Simulation summary

* Mo4SiP (P4/mcc): r2SCAN computed band-gap energy 0.0 eV
* BiCdO2I (#11): G0W0 with spin-orbit coupling computed band-gap energy 3.3 eV; vs experiment: BiCdO2I (alloy, I4/mmm): band gap 2.52 eV (nanostructure, optical absorption edge)
* wurtzite-kesterite Ag2ZnSiS4: HSE06 computed band-gap energy 3.0 eV; vs experiment: band gap 3.28 eV (monoclinic, direct)
* Ba2Ca(BO3)2 (#166): HSE06 computed band-gap energy 6.0 eV
* Li2HgSiTe4 (I-42m): HSE06 computed band-gap energy 1.6 eV
* CsRbCa2F6 (#225): HSE06 computed band-gap energy 9.0 eV
* titanium triselenide (#59): r2SCAN computed band-gap energy 0.2 eV
* SnGe2Te3 (P3m1): HSE06 computed band-gap energy 0.7 eV
* CuIn5Se8 (#81): HSE06 computed band-gap energy 1.0 eV; vs experiment: CuIn5Se8 (phase not stated): band gap 1.32 eV (ordered vacancy compound)
* DyBi2O4Br (#123): HSE06 (remark: 4f levels left out) computed band-gap energy 2.3 eV
* cesium tribromide (#62): DD-r2SCANH with spin-orbit coupling computed band-gap energy 4.3 eV
* K2HgSnSe4 (I-42m): HSE06 computed band-gap energy 2.4 eV; vs experiment: K2HgSnSe4 (tetragonal): band gap 2.01 eV